compound	symmetry	method	result	measured
CaAg2Sn2Te4	R-3m	PBE	ΔEf -0.49 eV/atom	-
SrAs	P-6m2	r2SCAN+rVV10	volume per atom 30.6 Å³/atom	-
YSnGe	Cmcm	PBEsol	phonon-limited resistivity along the most conductive direction at 300 K 11.49 micro-ohm cm; electrical resistivity anisotropy ratio (max/min) 2.94; resistivity due to phonon scattering at 77 K, calculated with Ziman's formula 3.03 micro-ohm cm; phonon-limited TCR at 300 K 0.35 % per K; Drude scattering time τ at 300 K 10.3 fs; unscreened plasma energy ħω_p calculated with the PBEsol functional 5.28 eV	-
Ca4BN3H2	R-3m	r²SCAN	density 2.28 g cm⁻³; energy relative to competing phases 53 meV per atom; E_coh per atom 4.41 eV/atom	-
Pb2MgTeO6	Fm-3m	HSE06	ΔEf -1.42 eV/atom	-
lithium hydride	P-6m2	r²SCAN	volume per atom 8.3 Å³/atom	LiH (Fm-3m): volume = 8.16 Å³/atom (diffraction)
Li6BAs3	R-3c	r2SCAN+D4	density 2.79 g cm⁻³; energy relative to competing phases 149 meV per atom	-
Ti2O3S	C2	r²SCAN	ε(0) 67.1	-
La2Ir3Si	R-3m	r²SCAN	ΔEf -0.87 eV/atom	-
TiPN3	Cmcm	r²SCAN	magnetic moment 0.00 μ_B/atom	-
CaAu2	Fd-3m	r²SCAN	ΔEf -0.65 eV/atom	-
K2AcNb3O9	P4/mmm	r²SCAN	electrical resistivity of a square nanowire 8 nm wide at 300 K (r2SCAN) 38.4 micro-ohm cm	-
AuAlGeS4	I-4	r2SCAN+rVV10	density 4.75 g cm⁻³; energy relative to competing phases 73 meV per atom; E_coh per atom 4.00 eV/atom	-
K12Ti2SiS12	P-421c	LDA	volume per atom 27.0 Å³/atom	-
SmTcPO	P4/nmm	PBEsol, Reuss's bound at 300 K	bulk modulus in the Reuss approximation at 300 K calculated with the PBEsol functional 108 GPa	-
vacancy-ordered double perovskite cesium hexabromotellurate	-	HSE06	calculated bandgap 2.51 eV	optical gap = 1.9 eV (powder, absorption edge)